Mg2Zn3O5 (space group I-4m2, No. 119) by GGA-PBE => calculated band-gap energy 1.53 eV [measured: Zn0.6Mg0.4O (alloy, wurtzite, P63mc): optical gap = 4.35 eV (film, 298 K, direct-gap plot, excitonic edge, barrier layer, optical transmittance)]
Sr2ZrSnO6 (space group Amm2) by HSE06@PBE => calculated band-gap energy 4.37 eV
AlCdInO4 (space group R3m, No. 160), at 7.5 GPa by GGA-PBEsol => unit-cell parameter a 3.261 angstrom, unit-cell parameter c 26.70 angstrom, volumetric mass density 6.448 g/cm³, mean nearest-neighbour distance 1.966 angstrom, avg. NN distance at the Al site (5 neighbors) 1.869 angstrom
HgZnBiCl (space group P3m1, No. 156) by LAK => electronic density of states near the Fermi level (within about 0.2 eV) 0.224 states/eV per atom, average vF 4.085 10⁵ m/s
Ga3AlN4 (space group P-43m), +2% biaxial strain in the (001) plane by GGA-PBEsol => static dielectric constant κ 10.2
PbZn2PSb (space group P4mm, No. 99) by PET-OMAD-S (machine-learned potential) => lowest q = 0 optical phonon frequency ν_opt (minus sign if imaginary) 25.05 1/cm
L12 La3In (space group Pm-3m) by GGA-PBEsol => E_form -0.33 eV atom⁻¹
Co2B (dicobalt boride) (space group I4/mcm, No. 140) by DFT-LDA => net magnetic moment μ 0.53 Bohr magnetons per atom [measured: saturation moment per atom = 0.507 μB (printed per 3d atom)]
BaAl2SnO6 (space group R32, No. 155) by rigid-ion Morse (force field) (remark: without LO-TO splitting) => maximum zone-center phonon frequency (no LO-TO splitting) 847 1/cm
InGaPAs (space group R3m, No. 160), +1.2% isotropic strain within the (0001) plane by r2SCAN meta-GGA => mean atomic volume 24.7 Å^3/atom
scheelite-type sodium perrhenate, +1.2% isotropic strain within the (001) plane by GGA-PBEsol => lowest q = 0 optical phonon frequency ν_opt (minus sign if imaginary) 78.11 1/cm
RuCoNiSi6 (space group I4mm, No. 107) by TPSS => calculated band-gap energy 0.00 eV
Sc2GaAlO6 (space group Cm, No. 8), +3.6% isotropic strain within the (100) plane by GGA-PBEsol => unit-cell parameter a 11.75 angstrom, lattice parameter b 3.274 angstrom, unit-cell parameter c 5.981 angstrom, volumetric mass density 4.119 g/cm³, mean nearest-neighbour distance 1.902 angstrom, distance from oxygen to the closest atom in its first coordination shell 1.789 angstrom
Fe3Ni5 (space group Pmm2, No. 25) by GGA-PBE => electronic density of states near the Fermi level (within about 0.2 eV) 0.989 states/eV per atom, spin polarization near the Fermi level -64.40 %, maximum spin magnetic moment on a single atom 2.670 Bohr magnetons
paraelectric lithium tantalate, at 4 GPa by r2SCAN meta-GGA => calculated band-gap energy 3.84 eV [measured: LiTaO3 (R3c) at ambient pressure: band gap = 4.8 eV (powder, UV-vis diffuse reflectance)]
MoAg (space group Cmmm), +1% uniaxial strain along [001] by LAK => mean atomic volume 17.5 Å^3/atom